compound  space group  case  method  remark  result  measured
orthorhombic CoIr₂W  Ama2  -  WC  -  electronic density of states near the Fermi level (within about 0.2 eV) 0.732 states/eV per atom  -
rhombohedral Al₃As₆Ga₂In  R3  -  GFN1-xTB (tight binding)  -  V/N 22.9 Å³/atom  -
tetragonal AuH₆LiRb₂  I4/mmm  -  r2SCAN  -  Hill-averaged shear modulus G_H 11.61 GPa; modulus of elasticity (Hill average) 27.85 GPa; second-order elastic constant C11 31.49 GPa; second-order elastic constant C12 5.57 GPa; second-order elastic constant C13 9.50 GPa  -
monoclinic Ag₂O₆PTa  C2/m  -  PBEsol  -  V/N 13.4 Å³/atom  -
trigonal Fe₃Ni₂  P3̄m1  -  r2SCAN  -  total magnetic moment per atom 2.10 μB per atom  Fe0.6Ni0.4 (alloy, Fm-3m): saturation moment per atom 1.82 μB
hexagonal LaNiSb  P6₃/mmc  -  BEEF-vdW  -  computed band gap 0.00 eV  -
hexagonal CIn₂N₂O₂  P6₃/mmc  -  r2SCAN  -  lattice parameter a 3.500 Å; unit-cell edge length c 16.55 Å; density 5.707 g/cm^3; mean nearest-neighbour distance 1.735 Å  -
KCd2Hg2Sb3  R-3m  -  r2SCAN  -  V/N 32.2 Å³/atom  -
orthorhombic AlGaHf₆N₂  Amm2  uniaxial [001] strain of +0.8%  PET-OMat-S (machine-learned potential)  -  energy relative to the unstrained structure 0.546 meV atom⁻¹; axial stress under uniaxial loading (tensile positive) 1.255 GPa  -
trigonal S₂SeTe₃Zn₆  P3m1  -  PBE0  -  computed E_g (direct) 1.952 eV  -
orthorhombic MgO₆Zn₅  C222  (010) plane strained biaxially by +1.6%  r2SCAN  -  longest O–neighbour distance in the first coordination sphere 1.984 Å; relative change in the (010) interplanar spacing -2.534 %  -
trigonal AsB₆P₂Sb₃  P3m1  -  TASK  doubtful: the gap is so narrow that the bands may be inverted  reciprocal of the direction-averaged inverse hole effective mass 0.262 m_0  -
rhombohedral Bi₂Ge₂S₂Te₃  R3m  (0001) biaxial strain, ε_∥ = +1.6%, ε_⊥ = 0  LDA  -  computed band gap 0.44 eV  -
hexagonal Se₂Si  P6₃/mmc  -  HSE06+D3(BJ)  doubtful: it relaxed to a cell whose proportions differ from the given one's by over 8%  V/N 19.7 Å³/atom  Se2Si (Ibam): volume 28.25 Å³/atom (diffraction)
tetragonal AgC₂Rb  P4₂/mmc  -  PET-MAD-S 1.6 (machine-learned potential)  -  second-order elastic constant C44 1.68 GPa; VRH Poisson's ratio 0.303  -
CsRbK2Ca4P4  I4mm  -  HSE06  -  V/N 32.8 Å³/atom  -
orthorhombic Ge₂N₂O  Cmc2₁  uniaxial [010] strain of -1%  PBEsol  -  ε(0) 7.6  -
triclinic C₁₀H₈Br₂Cl₂N₂Pd  P1̄  -  HISS+SOC  doubtful  conduction-band effective mass 2.15 m_0  -
orthorhombic BrClI₂N₄Zr₄  Ama2  -  PET-OMat-S+D3(BJ) (machine-learned potential)  -  formation energy -1.78 eV per atom  -
orthorhombic Au₂V  Immm  -  PBEsol  not the ground state  density 15.50 g/cm^3; mean nearest-neighbour distance 2.747 Å; lattice parameter a 3.215 Å; b 3.522 Å; unit-cell edge length c 8.420 Å; mean distance d_avg of the 12 nearest atoms from the V site 2.843 Å  -
cubic MgPt₂  Fd3̄m  -  HSE12s  -  V/N 17.0 Å³/atom  -
monoclinic GeLi₂O₃  Cc  -  r2SCAN  -  conduction-band effective mass 0.52 m_0  -
Hf2IrRhPd2Ga2  P-4m2  on the lattice of Hf2IrRhCo2Ga2  r2SCAN  -  mean nearest-neighbour distance 2.669 Å; mean distance d_avg of the 8 nearest atoms from the Pd site 2.671 Å  -
FeCoSi  Pnma  at 7.5 GPa  PBEsol  -  V/N 10.0 Å³/atom  -
chalcopyrite AgInSe2  I-42d  -  LDA  -  second-order elastic constant C44 13.88 GPa; VRH Poisson's ratio 0.411; isotropic aggregate V_P 3.560 km/s; polycrystalline transverse sound velocity 1.383 km/s; θ_D from the mean sound velocity 155.5 K  longitudinal speed of sound 3.296 km/s (tetragonal chalcopyrite, ceramic, ultrasonic resonance interference), transverse speed of sound 1.51 km/s (by ultrasonic resonance interference, on a polycrystal), Debye temperature 138 K (chalcopyrite, single crystal)
L10 MnRh  -  -  PBEsol  -  V/N 12.6 Å³/atom  volume 13.75 Å³/atom (diffraction)
trigonal CrMo₂N₄Ta  P3̄m1  at the lattice parameters of Mo₂CrRuN₄  PBEsol+DMFT  -  largest long-lived d-shell local moment in the paramagnetic state 1.150 μ_B; instantaneous d-shell moment (maximum over sites) 2.158 μ_B; quasiparticle mass renormalization 1.829  -
monoclinic ClMoO₃Rb  P2₁/m  -  PBEsol  doubtful: it relaxed to a cell whose proportions differ from the given one's by over 8%  V/N 22.6 Å³/atom  -
tetragonal LaNiRuSn₂  P4/nmm  -  PET-OMat-S (machine-learned potential)  -  softest optical mode frequency at q = 0 (negative if unstable) 47.96 cm⁻¹  -
TiWNi2Al4  Pmm2  -  rev-vdW-DF2  -  electronic density of states near the Fermi level (within about 0.2 eV) 0.627 states/eV per atom  -
tetragonal Ba₂GaNbO₆  P4/mmm  uniaxial [100] strain of -1.6%  r2SCAN  -  softest optical mode frequency at q = 0 (negative if unstable) -138.1 cm⁻¹  -
monoclinic Mo₂V₇  C2/m  at 2 gigapascals  PBEsol  -  V/N 13.3 Å³/atom  -